| formula | symmetry | case | experimental value | method | result |
|---|---|---|---|---|---|
| SiO2 | P6222 | - | SiO2 (P42/mnm): optical gap = 8.75 eV (single crystal, 290 K, optical absorption threshold) | LDA | theoretical smallest direct gap 5.686 eV |
| Mn2HfTeO8 | Cmmm | no spin | - | HSE06 | theoretical band gap 0.0 eV |
| W3Sn | Pm-3n | - | - | r2SCAN+rVV10 | formation energy 0.4 eV/atom |
| trigonal W2Mo2SeTe7 | P3m1 | +1% strain applied along the [1-100] axis | - | r2SCAN+rVV10 | volume 25 Å³/atom |
| ZrRhGa | P-6m2 | - | - | HISS | volume 17 Å³/atom |
| tetragonal CuPTe3 | P4_2/mnm | -2.25% biaxial strain parallel to (001) | - | PBEsol | density of states within about 0.4 eV of the Fermi level 0.449 states/eV per atom |
| monoclinic MgZnTiO4 | Cm | - | - | WC | theoretical band gap 2.4 eV |
| tetragonal Mn5FeAu2N2 | I4/mmm | - | - | PBEsol | density of states within about 0.2 eV of the Fermi level 0.865 states/eV per atom; spin polarisation near the Fermi level -13.83 %; largest spin moment on one atom 3.079 μB |